First-principles data

Within r2SCAN meta-GGA, β-Si₃N₄ is found to have a bandgap temperature coefficient dE_g/dT at 300 K of -0.31 meV/K, a zero-point renormalization of the band gap of -431 meV, a band-gap renormalisation ΔEg at T = 300 K of -471 meV, a ΔEg (0 K → 300 K) of -40 meV and an average electronic dielectric constant of 4.00. Experimentally, it has an electronic permittivity of 4.

Within r2SCAN meta-GGA, Sr3SiO (space group Pnma) is found to have a constant-volume temperature coefficient of the bandgap at 300 K of 0.05 meV/K, a constant-volume zero-point band-gap renormalisation of -35 meV and an electron-phonon renormalization of the band gap at 300 K (fixed lattice) of -15 meV.

Within r2SCAN meta-GGA, W3MoS8 (space group P-6m2) is found to have a constant-volume temperature coefficient of the bandgap at 300 K of -0.19 meV/K, a constant-volume zero-point band-gap renormalisation of -37 meV and an electron-phonon renormalization of the band gap at 300 K (fixed lattice) of -72 meV.

monoclinic double perovskite Sr₂YNbO₆ was studied in r2SCAN meta-GGA, where its thermal expansion contribution to the band gap temperature coefficient at 300 K equals -0.05 meV/K, its implicit (lattice dilation) part of the zero-point bandgap correction equals -14 meV and its thermal expansion contribution to the band gap renormalization at 300 K (including zero-point expansion) equals -22 meV.

InGe₂TaO₈ (space group No. 119) was studied in r2SCAN meta-GGA, where its thermal expansion contribution to the band gap temperature coefficient at 300 K equals -0.09 meV/K, its implicit (lattice dilation) part of the zero-point bandgap correction equals -60 meV and its thermal expansion contribution to the band gap renormalization at 300 K (including zero-point expansion) equals -73 meV.

zinc-blende AlP (space group No. 216) was studied in r2SCAN meta-GGA, where its constant-volume temperature coefficient of the bandgap at 300 K equals -0.35 meV/K, its constant-volume zero-point band-gap renormalisation equals -102 meV and its electron-phonon renormalization of the band gap at 300 K (fixed lattice) equals -167 meV.

Within r2SCAN meta-GGA, ferroelectric LiTaO₃ is found to have a thermal expansion contribution to the band gap temperature coefficient at 300 K of -0.11 meV/K, an implicit (lattice dilation) part of the zero-point bandgap correction of -34 meV and a thermal expansion contribution to the band gap renormalization at 300 K (including zero-point expansion) of -50 meV.

chalcopyrite CdSnP₂ was studied in r2SCAN meta-GGA, where its thermal expansion contribution to the band gap temperature coefficient at 300 K equals -0.09 meV/K, its implicit (lattice dilation) part of the zero-point bandgap correction equals -25 meV and its thermal expansion contribution to the band gap renormalization at 300 K (including zero-point expansion) equals -39 meV.

double perovskite Ba2YSbO6 (space group Fm-3m) was studied in r2SCAN meta-GGA, where its constant-volume temperature coefficient of the bandgap at 300 K equals -1.21 meV/K, its constant-volume zero-point band-gap renormalisation equals -527 meV and its electron-phonon renormalization of the band gap at 300 K (fixed lattice) equals -758 meV.

Ba₃(BO₃)As (space group No. 194) was studied in r2SCAN meta-GGA, where its thermal expansion contribution to the band gap temperature coefficient at 300 K equals 0.14 meV/K, its implicit (lattice dilation) part of the zero-point bandgap correction equals 10 meV and its thermal expansion contribution to the band gap renormalization at 300 K (including zero-point expansion) equals 48 meV.

MgSnN₂ (space group No. 33) was studied in r2SCAN meta-GGA, where its constant-volume temperature coefficient of the bandgap at 300 K equals -0.33 meV/K, its constant-volume zero-point band-gap renormalisation equals -173 meV and its electron-phonon renormalization of the band gap at 300 K (fixed lattice) equals -229 meV.

Zn₈Se₇S (space group No. 216) was studied in r2SCAN meta-GGA, where its thermal expansion contribution to the band gap temperature coefficient at 300 K equals -0.09 meV/K, its implicit (lattice dilation) part of the zero-point bandgap correction equals -18 meV and its thermal expansion contribution to the band gap renormalization at 300 K (including zero-point expansion) equals -32 meV.

Within r2SCAN meta-GGA, InGa₃O₆ (space group No. 8) is found to have a thermal expansion contribution to the band gap temperature coefficient at 300 K of -0.08 meV/K, an implicit (lattice dilation) part of the zero-point bandgap correction of -21 meV and a thermal expansion contribution to the band gap renormalization at 300 K (including zero-point expansion) of -36 meV.

Within r2SCAN meta-GGA, CuBSeS (space group No. 9) is found to have a constant-volume temperature coefficient of the bandgap at 300 K of -0.13 meV/K, a constant-volume zero-point band-gap renormalisation of -77 meV and an electron-phonon renormalization of the band gap at 300 K (fixed lattice) of -94 meV.

YCuSnS3 (space group P21/m) was studied in r2SCAN meta-GGA, where its bandgap temperature coefficient dE_g/dT at 300 K equals -0.47 meV/K, its zero-point renormalization of the band gap equals -109 meV, its band-gap renormalisation ΔEg at T = 300 K equals -203 meV, its ΔEg (0 K → 300 K) equals -94 meV and its average electronic dielectric constant equals 8.10.

Within r2SCAN meta-GGA, ZnAs₂ (space group No. 14) is found to have a constant-volume temperature coefficient of the bandgap at 300 K of -0.23 meV/K, a constant-volume zero-point band-gap renormalisation of -34 meV and an electron-phonon renormalization of the band gap at 300 K (fixed lattice) of -84 meV.

Within r2SCAN meta-GGA, Hf3ZrO8 (space group I-42m) is found to have a bandgap temperature coefficient dE_g/dT at 300 K of -0.58 meV/K, a zero-point renormalization of the band gap of -455 meV, a band-gap renormalisation ΔEg at T = 300 K of -546 meV, a ΔEg (0 K → 300 K) of -91 meV and an average electronic dielectric constant of 4.80.

Within r2SCAN meta-GGA, BaSiO₃ (space group No. 166) is found to have a constant-volume temperature coefficient of the bandgap at 300 K of -0.71 meV/K, a constant-volume zero-point band-gap renormalisation of -585 meV and an electron-phonon renormalization of the band gap at 300 K (fixed lattice) of -685 meV.

Within r2SCAN meta-GGA, beta-Ga2O3 (space group C2/m) is found to have a bandgap temperature coefficient dE_g/dT at 300 K of -0.84 meV/K, a zero-point renormalization of the band gap of -554 meV, a band-gap renormalisation ΔEg at T = 300 K of -684 meV, a ΔEg (0 K → 300 K) of -130 meV and an average electronic dielectric constant of 3.80. In the lab, Ga2O3 (C2/m) shows an electronic permittivity of 3.57 (β).

BaCaGa4O8 (space group Imm2) was studied in r2SCAN meta-GGA, where its constant-volume temperature coefficient of the bandgap at 300 K equals -1.10 meV/K, its constant-volume zero-point band-gap renormalisation equals -471 meV and its electron-phonon renormalization of the band gap at 300 K (fixed lattice) equals -678 meV.

Within r2SCAN meta-GGA, cubic diamond (C) is found to have a bandgap temperature coefficient dE_g/dT at 300 K of -0.09 meV/K, a zero-point renormalization of the band gap of -365 meV, a band-gap renormalisation ΔEg at T = 300 K of -373 meV, a ΔEg (0 K → 300 K) of -8 meV and a mean phonon frequency of 122 meV.

BaSi₆ON₈ (space group No. 44) was studied in r2SCAN meta-GGA, where its bandgap temperature coefficient dE_g/dT at 300 K equals -0.70 meV/K, its zero-point renormalization of the band gap equals -473 meV, its band-gap renormalisation ΔEg at T = 300 K equals -603 meV, its ΔEg (0 K → 300 K) equals -130 meV and its average electronic dielectric constant equals 4.00.

Within r2SCAN meta-GGA, Pt₄SeS₃ (space group No. 115) is found to have a bandgap temperature coefficient dE_g/dT at 300 K of -0.24 meV/K, a zero-point renormalization of the band gap of -41 meV, a band-gap renormalisation ΔEg at T = 300 K of -92 meV, a ΔEg (0 K → 300 K) of -51 meV and an average electronic dielectric constant of 13.20.

Within r2SCAN meta-GGA, Pb₇SnTe₈ (space group No. 225) is found to have a thermal expansion contribution to the band gap temperature coefficient at 300 K of 0.15 meV/K, an implicit (lattice dilation) part of the zero-point bandgap correction of 9 meV and a thermal expansion contribution to the band gap renormalization at 300 K (including zero-point expansion) of 47 meV.